[PBEsol] famatinite Ga3AlAs4: unit-cell parameter a = 5.669 Å, c = 11.34 Å, density = 4.884 g/cc, avg. NN distance r_NN = 2.454 Å
[PBEsol] B1 ZnO: bulk elastic modulus = 188 GPa [experimental value: bulk modulus = 194 GPa (powder, 300 K, high-pressure X-ray diffraction)]
[GW (G0W0@PBE)] trigonal LaYO3 in P3m1: computed smallest valence-to-conduction band gap at the same k-point = 6.283 eV
[LDA] ZnAl in Fd-3m (remark: doubtful): N(E) within ~0.2 eV of E_F = 0.344 states/eV per atom
[PBEsol] CO2 in I-42d: Voigt–Reuss–Hill shear modulus = 127.0 GPa, Young's modulus E in the Hill approximation = 296.1 GPa, elastic modulus C11 = 311.2 GPa, elastic modulus C12 = -21.58 GPa, elastic modulus C13 = 122.3 GPa [experimental value: CO2 (solid, Pa-3): Young's modulus = 13.12 GPa (80 K)]
[GFN1-xTB (tight binding)] tetragonal InAl2PAs2 in I-4m2, ε_biax = +1.5% in the (001) plane: cell volume per atom = 23.5 Å3/atom
[r2SCAN] rhombohedral Ti2CO in R-3m: elastic modulus C13 = 138.3 GPa, elastic modulus C33 = 424.8 GPa, elastic modulus C44 = 144.8 GPa, free-carrier plasma energy averaged over all directions = 5.718 eV, ab-plane unscreened plasma frequency = 6.600 eV, Drude plasma frequency for light polarized along c = 3.314 eV
[PBE] sphalerite (ZnS), +1.5% uniaxial strain parallel to [111]: computed energy band gap = 1.94 eV [experimental value: unstrained ZnS (zincblende, F-43m): band gap = 3.54 eV (300 K, direct)]
[PBEsol] rhombohedral ScInAl2N4 in R3m: cell volume per atom = 10.1 Å3/atom
[PBEsol] cubic BN, +1.5% uniaxial strain parallel to [110]: density = 3.471 g/cc, avg. NN distance r_NN = 1.561 Å, smallest first-neighbour distance of boron = 1.561 Å, d_max from B to its first coordination shell = 1.575 Å, average strain perpendicular to the loading direction = -0.166 % [experimental value: unstrained BN (cubic, F-43m): density = 3.49 g/cm³ (polycrystal, compact pressed at 2440 C, no residual graphitic BN, water immersion)]
[r2SCAN] 2H-CuGaO2: effective mass of electrons = 0.48 m0
[HSE06@PBE] dolomite CaMgC2O6: computed energy band gap = 7.27 eV
[PBE] diamond-cubic Ge in Fd-3m, -0.75% biaxial strain in the (001) plane: strain energy E_s = 0.965 meV atom⁻¹, average in-plane normal stress (+ tensile, − compressive) = -0.889 GPa
[PET-MAD-S 1.6 (machine-learned potential)] tetragonal HfSiC2 in P-4m2 (remark: without LO-TO splitting): highest Γ-point phonon frequency = 749 1/cm
[MACE-MPA-0 (machine-learned potential)] cubic Al2Sn in Fm-3m (remark: doubtful: the cell is unstable against strain in DFT): elastic modulus C11 = 26.44 GPa, elastic modulus C12 = 49.44 GPa, elastic modulus C44 = -22.20 GPa
[PBEsol] rhombohedral TlYS2 in R-3m: computed energy band gap = 1.36 eV